First-principles data

TaMoC$_{2}$ (space group C2/m); LAK; DOS within ~0.4 eV of E$_{F}$: 0.397 states/eV per atom
Na$_{2}$Mn$_{3}$P$_{2}$Cl$_{2}$ (space group C2/c); GGA-PBEsol; DOS within ~0.4 eV of E$_{F}$: 0.403 states/eV per atom; spin polarisation near the Fermi level: -19.86 %; maximum site-projected spin moment: 3.085 μ_B
W$_{8}$CoNiSi$_{2}$ (space group P422); optB88-vdW; DOS within ~0.4 eV of E$_{F}$: 0.556 states/eV per atom
CoAl (space group P63/mmc), spins alternating (11-20) planes; GGA-PBE; DOS within ~0.4 eV of E$_{F}$: 0.983 states/eV per atom; maximum site-projected spin moment: 0.000 μ_B
HfVN2 (space group P4/mmm), spins ferromagnetic; GGA-PBE; DOS within ~0.4 eV of E$_{F}$: 0.658 states/eV per atom; spin polarisation near the Fermi level: 38.51 %; maximum site-projected spin moment: 1.028 μ_B
V$_{2}$HfMoO$_{8}$ (space group Cmmm); SCAN; DOS within ~0.4 eV of E$_{F}$: 0.353 states/eV per atom; spin polarisation near the Fermi level: 99.76 %; maximum site-projected spin moment: 1.430 μ_B
Na$_{4}$Mn$_{4}$PAs$_{3}$ (space group Pmm2), FM; optB88-vdW; DOS within ~0.4 eV of E$_{F}$: 0.593 states/eV per atom; spin polarisation near the Fermi level: -12.44 %; maximum site-projected spin moment: 1.670 μ_B
Ga$_{6}$SbBi$_{5}$ (space group Cm), uniaxial [010] strain of -4.5%; BLYP; DOS within ~0.4 eV of E$_{F}$: 0.166 states/eV per atom; uniaxial stress (tension positive): -2.143 GPa
Si$_{6}$Ge$_{5}$Sn (space group P3m1); GFN1-xTB (tight binding); DOS within ~0.4 eV of E$_{F}$: 0.098 states/eV per atom
LiFe6Ge3Si (space group R3m), -3.6% uniaxial strain along [0001], other dimensions held; GGA-PBEsol; DOS within ~0.4 eV of E$_{F}$: 0.781 states/eV per atom; spin polarisation near the Fermi level: -50.32 %; maximum site-projected spin moment: 1.628 μ_B
Ta$_{3}$VSe$_{10}$ (space group Cm), ε$_{biax}$ = +1% in the (001) plane; GGA-PBE; DOS within ~0.4 eV of E$_{F}$: 0.536 states/eV per atom; E(ε) − E(0): 1.236 meV atom⁻¹; mean in-plane stress (negative in compression): 0.675 GPa
Ti$_{2}$Ta$_{3}$Nb$_{3}$C$_{4}$ (space group P3m1); SCAN (remark: doubtful); DOS within ~0.4 eV of E$_{F}$: 0.516 states/eV per atom
Ir$_{2}$CoNi$_{5}$Si$_{8}$ (space group Pm); r²SCAN; DOS within ~0.4 eV of E$_{F}$: 0.298 states/eV per atom
VO2 (space group Fm-3m); AM05; DOS within ~0.4 eV of E$_{F}$: 0.637 states/eV per atom; spin polarisation near the Fermi level: 99.75 %; maximum site-projected spin moment: 0.934 μ_B
Y$_{3}$Ni$_{13}$B$_{2}$ (space group P6/mmm), under biaxial strain of +1.5% in the (0001) plane, other dimensions fixed; GGA-PBEsol; DOS within ~0.4 eV of E$_{F}$: 0.811 states/eV per atom; spin polarisation near the Fermi level: -13.16 %; maximum site-projected spin moment: 0.215 μ_B; E(ε) − E(0): 6.393 meV atom⁻¹; mean in-plane stress (negative in compression): 5.393 GPa
NbTi3O8 (space group C2/m), -2.4% uniaxial strain along [100]; revPBE (remark: doubtful); DOS within ~0.4 eV of E$_{F}$: 0.364 states/eV per atom
LaRh$_{3}$ (space group R-3m), at a pressure of 9 GPa; GGA-PBEsol; DOS within ~0.4 eV of E$_{F}$: 0.899 states/eV per atom
Ge7C (space group P3m1), +3% shear strain between [0001] and [1-100]; GFN1-xTB (tight binding); DOS within ~0.4 eV of E$_{F}$: 0.170 states/eV per atom; E(ε) − E(0): 1.243 meV atom⁻¹; tangential stress: 0.641 GPa
Sr3CrN3 (space group P63/m), at 5 GPa; vdW-DF-cx; DOS within ~0.4 eV of E$_{F}$: 0.293 states/eV per atom
CdFeSTe (space group Pmmm); GGA-PBE; DOS within ~0.4 eV of E$_{F}$: 0.907 states/eV per atom; maximum site-projected spin moment: 3.010 μ_B
NbWMo$_{2}$S$_{8}$ (space group Pmm2); LDA; DOS within ~0.4 eV of E$_{F}$: 0.293 states/eV per atom
WSTe (space group Pm), uniaxial [010] strain of -3%; r²SCAN; DOS within ~0.4 eV of E$_{F}$: 0.262 states/eV per atom
Ru5Si3 (space group P63/mcm); GGA-PBEsol; DOS within ~0.4 eV of E$_{F}$: 0.726 states/eV per atom
Co4GeSi3 (space group P21), +2.4% uniaxial strain along [010]; r2SCAN+rVV10; DOS within ~0.4 eV of E$_{F}$: 0.483 states/eV per atom
MgCuO2 (space group Amm2); LDA; DOS within ~0.4 eV of E$_{F}$: 0.435 states/eV per atom; spin polarisation near the Fermi level: -5.35 %; maximum site-projected spin moment: 0.278 μ_B
HfTaSi2O8 (space group C2/m); r²SCAN; DOS within ~0.4 eV of E$_{F}$: 0.085 states/eV per atom
Fe$_{2}$CoPt (space group Pmm2), under biaxial strain of +1.6% in the (001) plane, other dimensions fixed; GGA-PBE; DOS within ~0.4 eV of E$_{F}$: 0.698 states/eV per atom; spin polarisation near the Fermi level: -55.72 %; maximum site-projected spin moment: 2.936 μ_B
Ta$_{2}$Ru$_{2}$Ni$_{3}$Si$_{8}$ (space group R3m), ε$_{biax}$ = +1% in the (0001) plane; LDA; DOS within ~0.4 eV of E$_{F}$: 0.482 states/eV per atom
Th$_{5}$Sb$_{3}$ (space group P6$_{3}$/mcm), at a pressure of 2 GPa; r²SCAN; DOS within ~0.4 eV of E$_{F}$: 1.018 states/eV per atom
CuMnSb (space group I-4m2), ε$_{biax}$ = -1% in the (001) plane; GGA-PBE; DOS within ~0.4 eV of E$_{F}$: 0.380 states/eV per atom; maximum site-projected spin moment: 3.936 μ_B; E(ε) − E(0): 1.189 meV atom⁻¹; mean in-plane stress (negative in compression): -0.914 GPa; vs experiment: unstrained CuMnSb (cubic half-Heusler, F-43m): ordered moment = 3.9 μB (for Mn)
Cr$_{5}$FeSe$_{3}$Te$_{3}$ (space group P3m1), under biaxial strain of -1.5% in the (0001) plane, other dimensions fixed; GGA-PBEsol; DOS within ~0.4 eV of E$_{F}$: 0.747 states/eV per atom; spin polarisation near the Fermi level: 17.97 %; maximum site-projected spin moment: 3.079 μ_B; E(ε) − E(0): 4.326 meV atom⁻¹; mean in-plane stress (negative in compression): -2.421 GPa
NbMoReWS8 (space group Pmm2), +2% biaxial strain in the (010) plane, other dimensions held; LDA; DOS within ~0.4 eV of E$_{F}$: 0.337 states/eV per atom; E(ε) − E(0): 10.03 meV atom⁻¹; mean in-plane stress (negative in compression): 4.703 GPa